Calculated properties

* CuAl2Se3I (Cm), at 4 GPa: r2SCAN meta-GGA (remark: without LO-TO splitting) ω_max(Γ) 409 cm^-1
* cubic K2SF6 (Fm-3m): DFT-LDA computed E_g (direct) 3.890 eV
* C49-TiSi2, uniaxial [001] strain of +1.5%: PET-OMat-S (machine-learned potential) (remark: without LO-TO splitting) ω_max(Γ) 438 cm^-1
* rhombohedral Mg2Pb2SnS5 (R3m), uniaxial [0001] strain of -1.2%: DFT (PBEsol) total energy per atom referenced to zero strain 0.722 meV atom⁻¹, applied uniaxial stress (σ > 0 for tension) -0.864 GPa
* orthorhombic SrCaPdGa (Amm2): DFT (PBEsol) (remark: without LO-TO splitting) ω_max(Γ) 199 cm^-1
* tetragonal NiPtAl2 (P4/mmm), uniaxial [001] strain of -0.8%: r2SCAN+rVV10 density of states within about 0.2 eV of the Fermi energy 0.399 states/eV per atom, Fermi velocity averaged over the Fermi surface 6.838 10⁵ m/s, total energy per atom referenced to zero strain 0.331 meV atom⁻¹, applied uniaxial stress (σ > 0 for tension) -0.448 GPa
* orthorhombic SrCu2O3 (Cmmm), at 5 gigapascals: DFT (PBEsol) density of states within about 0.4 eV of the Fermi energy 0.297 states/eV per atom, highest zone-center phonon frequency of the computed cell 637.4 cm^-1
* LaTiNi2 (Amm2): MACE-MPA-0 (machine-learned potential) (remark: doubtful: it relaxed to a cell whose proportions differ from the given one's by over 8%) bulk modulus K 66 GPa
* trigonal In2GaN3 (P-3m1), uniaxial [0001] strain of +0.75%: r2SCAN meta-GGA total energy per atom referenced to zero strain 0.701 meV atom⁻¹, applied uniaxial stress (σ > 0 for tension) 2.812 GPa
* tetragonal SrNi2Ge2 (I4/mmm): HSE06 hybrid DFT density of states within about 0.2 eV of the Fermi energy 0.429 states/eV per atom
* monoclinic B5N2P2As (Cm): SevenNet-l3i5 (machine-learned potential) (remark: doubtful: it relaxed to a cell whose proportions differ from the given one's by over 8%) Debye temperature (elastic) 908.7 K
* NbNi2Mg (P4/mmm): SCAN computed energy band gap 0.00 eV
* tetragonal HfVO4 (I41md): r2SCAN meta-GGA lowest zone-centre optic mode frequency (negative when imaginary) -157.4 cm^-1
* tetragonal CsCd4P2As (P4/mmm), fixed CsMg4P2As cell: r2SCANh computed E_g (direct) 1.335 eV
* cubic Mg2Cu6C (Fm-3m): HSE06 hybrid DFT E_f 0.20 eV per atom
* Ti6N (P-31m): GFN1-xTB (tight binding) volume per atom 15.6 Å^3/atom
* trigonal BaSi2, at 6 gigapascals: OFR2 volume per atom 22.7 Å^3/atom; vs measured: BaSi2 (P-3m1) at ambient pressure: volume 25.20 Å³/atom (diffraction)
* zincblende AlAs, +4.5% shear, axes [001] and [110]: DFT-LDA total energy per atom referenced to zero strain 7.660 meV atom⁻¹, tangential stress 2.412 GPa
* monoclinic ordered LiHgTe0.5Se0.5 (C2/m): HSE06 hybrid DFT E_f -0.68 eV per atom
* Mg4NiRh (Cmmm), -3% biaxial strain in the (010) plane: HSE06 hybrid DFT volume per atom 16.1 Å^3/atom
* Sc2Sb2S3Te3 (R-3m): rVV10 E_f -0.97 eV per atom
* rhombohedral Y2In2GaN5 (R-3m): HISS computed E_g (direct) 3.316 eV, hole effective mass (harmonic mean over directions) 0.662 m₀, polycrystalline shear modulus in the Voigt-Reuss-Hill approximation 72.19 GPa, modulus of elasticity (Hill average) 193.6 GPa, single-crystal elastic constant C11 351.5 GPa, single-crystal elastic constant C12 161.2 GPa
* rhombohedral ordered Ta0.2Nb0.8 (R-3m): DFT-LDA density of states within about 0.2 eV of the Fermi energy 1.466 states/eV per atom
* AlB2-type TaB2, (10-10)-plane biaxial strain: +1.2%: r2SCAN meta-GGA unit cell dimension c 3.351 Å, density ρ 12.09 g/cm^3, average nearest-neighbour interatomic distance 1.993 Å, distance from tantalum to the closest atom in its first coordination shell 2.439 Å, largest Ta–ligand distance in the first coordination shell 2.456 Å, strain perpendicular to the (10-10) plane -0.616 %; vs measured: unstrained TaB2 (AlB2 type, P6/mmm): a = 3.078, c = 3.265 Å; unstrained TaB2 (hexagonal, P6/mmm): density 12.54 g/cm³ (theoretical density from lattice)
* tetragonal ordered Hg0.5Zn0.5Se0.25Te0.75 (P-4m2): DFT-LDA E_f -0.29 eV per atom
* trigonal ordered AlP0.5Sb0.5 (P3m1), uniaxial [11-20] strain of -3%: GLLB-SC computed E_g (direct) 0.887 eV
* tetragonal Mg2Sc2Ni (I4/mmm), (001)-plane biaxial strain: +1%: DFT (PBEsol) density of states within about 0.2 eV of the Fermi energy 0.545 states/eV per atom, total energy per atom referenced to zero strain 1.110 meV atom⁻¹, mean in-plane normal stress in the tension-positive convention 1.042 GPa
* Pd3PtAl8 (Pm-3m): r2SCAN meta-GGA bulk modulus K 127 GPa
* AgZn2AlS4 (I-42m): r2SCAN+D4 mean clamped-ion dielectric constant 5.418, direction-averaged n(0) 2.328, optical anisotropy Δn (n_e − n_o) -0.032
* orthorhombic NiGe, uniaxial [001] strain of -1%: DFT (PBEsol) (remark: without LO-TO splitting) ω_max(Γ) 280 cm^-1
* rhombohedral ScCuGa2 (R-3m): PET-MAD-S 1.6 (machine-learned potential) bulk modulus K 88 GPa
* orthorhombic InAuSb2 (Pmm2), fixed InGaSb2 cell: HSE06 hybrid DFT (remark: doubtful: the cells may differ in a second way, such as a distortion that only some of them made, so their differences needn't come from the stated change) density of states within about 0.2 eV of the Fermi energy 0.403 states/eV per atom, Fermi velocity averaged over the Fermi surface 10.22 10⁵ m/s